{"formula": "Sr2ZrSnO6", "sg": "P4/m", "xc": "PBE", "volume [Å³ per atom]": 14.2}
{"formula": "NaCuCo2O4", "sg": "P-1", "xc": "PET-OMAD-S (machine-learned potential)", "volume [Å³ per atom]": 9.2}
{"formula": "InGaAsSb", "sg": "P3m1", "xc": "PET-OMat-S (machine-learned potential)", "volume [Å³ per atom]": 30.2}
{"formula": "GaAl4As3Sb2", "sg": "R3m", "xc": "PBE", "volume [Å³ per atom]": 26.1}
{"formula": "Cd2ZnTe3", "sg": "Imm2", "xc": "RPBE", "volume [Å³ per atom]": 35.8}
{"formula": "CuAgO", "sg": "Cmme", "xc": "MACE-MPA-0 (machine-learned potential)", "volume [Å³ per atom]": 15.8}
{"formula": "ZnCd3S4", "sg": "P-43m", "xc": "PBEsol", "volume [Å³ per atom]": 23.3}
{"formula": "B1 InN", "experimental value": "InN (P63mc): volume = 15.39 Å³/atom (diffraction)", "xc": "PBEsol", "volume [Å³ per atom]": 12.5}
{"formula": "PdTa2S4Se2", "sg": "Cm", "xc": "PBE+D3(BJ)", "volume [Å³ per atom]": 19.6}
{"formula": "RuIr3Si8", "sg": "Cmmm", "xc": "PBEsol", "volume [Å³ per atom]": 15.2}
{"formula": "AgInTe2 chalcopyrite", "experimental value": "volume = 33.02 Å³/atom (diffraction)", "xc": "LDA", "volume [Å³ per atom]": 32.1}
{"formula": "GaVC2", "sg": "P3m1", "xc": "PET-OMAD-S (machine-learned potential)", "volume [Å³ per atom]": 11.7}